DFT results

CuGeO3 (P21/c), (010) surface, 13.5 Å film / HISS / calculated bandgap: 4.06 eV; vs observed: bulk CuGeO3 (orthorhombic chain germanate, Pmma): band gap 3.5 eV (optical absorption)